{"compound": "δ-MoN", "space_group": "P63mc", "system": "-3% uniaxial strain along [0001]", "method": "MACE-MPA-0 (machine-learned potential)", "cell volume per atom [Å^3/atom]": 9.9, "experimental value": "unstrained MoN (P63mc): volume 10.01 Å³/atom (diffraction)"}
{"compound": "PrLaAl2Si2", "space_group": "Imm2", "method": "GGA-PBE", "magnetic moment [μB per atom]": 0.39}
{"compound": "Ba2BiTaO6", "space_group": "Pmm2", "system": "+3% biaxial strain in the (100) plane", "method": "DFT-LDA", "calculated E_gap [eV]": 1.96, "experimental value": "Ba2BiTaO6 (R-3): band gap 3.2 eV (film, 40 nm, optical absorption)"}
{"compound": "HfZr3O8", "space_group": "Pmmm", "system": "under 3 GPa", "method": "r²SCAN", "calculated lowest direct band-gap energy E_dir [eV]": 3.932}
{"compound": "Ti5AlI2", "space_group": "I4/mmm", "system": "under uniaxial strain of -3% in the [001] direction, other dimensions fixed", "method": "DFT-LDA", "energy relative to the unstrained structure [meV per atom]": 3.786, "uniaxial tensile stress (negative in compression) [GPa]": -2.168}
{"compound": "CoCl2", "system": "sheet", "method": "WC", "largest single-site spin moment (m_max) [μ_B]": 2.487}
{"compound": "nickeline (nickel monoarsenide)", "method": "GGA-PBE", "cell volume per atom [Å^3/atom]": 14.5, "experimental value": "volume 14.07 Å³/atom (diffraction)"}
{"compound": "Fe2Co3Ni3", "space_group": "P4mm", "method": "GGA-PBEsol", "cell volume per atom [Å^3/atom]": 10.6}
{"compound": "KBiHf2O6", "space_group": "Pmm2", "system": "under uniaxial strain of +3% in the [010] direction, other dimensions fixed", "method": "r²SCAN", "remark": "doubtful", "direction-averaged hole mass mh (harmonic mean) [m_0]": 1.789, "energy relative to the unstrained structure [meV per atom]": 9.284}
{"compound": "TiSiC2", "space_group": "P63mc", "system": "+1.6% biaxial strain parallel to (11-20), zero out-of-plane strain", "method": "GGA-PBE", "remark": "doubtful", "mean high-frequency relative permittivity": 12.85, "zero-frequency electronic refractive index (directional average)": 3.585}
{"compound": "CsCuMoS4", "space_group": "F-43m", "method": "SCAN", "electron band mass [m_0]": 1.12}
{"compound": "Ag", "space_group": "Fm-3m", "method": "GGA-PBEsol", "elastic stiffness coefficient c44 [GPa]": 53.02, "transverse acoustic velocity vT in polycrystalline form [km/s]": 1.796, "elastic Debye temperature θD [K]": 236.0, "experimental value": "C44 46.1 GPa (single crystal), transverse speed of sound 1.61 km/s (298 K), Debye temperature 215 K (fcc)"}
{"compound": "titanium orthosilicate (TiSiO4)", "space_group": "Cmmm", "system": "under uniaxial strain of +2% in the [001] direction, other dimensions fixed", "method": "GGA-PBE", "energy relative to the unstrained structure [meV per atom]": 5.808, "uniaxial tensile stress (negative in compression) [GPa]": 10.24}
{"compound": "wurtzite gallium monoarsenide", "method": "r²SCAN", "VRH shear modulus G [GPa]": 47.15, "E_VRH [GPa]": 116.2, "elastic stiffness coefficient c11 [GPa]": 141.3, "elastic stiffness coefficient c12 [GPa]": 45.12, "elastic stiffness coefficient c13 [GPa]": 27.88, "experimental value": "GaAs (F-43m): shear modulus 46.6 GPa; GaAs (zincblende, F-43m): Young's modulus 120 GPa"}
{"compound": "palladium (Pd)", "method": "GGA-PBE", "N(E) within ~0.2 eV of EF [states/eV per atom]": 2.243, "Fermi velocity averaged over the Fermi surface [10⁵ m/s]": 2.796, "VRH shear modulus G [GPa]": 43.73, "E_VRH [GPa]": 120.8, "elastic stiffness coefficient c11 [GPa]": 202.8, "elastic stiffness coefficient c12 [GPa]": 153.6, "experimental value": "shear modulus 43.5 GPa (fcc), Young's modulus 115 GPa, C11 227 GPa (cubic, single crystal, 298 K, adiabatic), C12 176.04 GPa (single crystal, 300 K)"}
{"compound": "CdZn2Te3", "space_group": "Cm", "system": "Cm order with 50% unlike pairs", "method": "Stillinger-Weber (force field)", "E − E(Cm order, 44% unlike pairs) [meV per atom]": -2.996}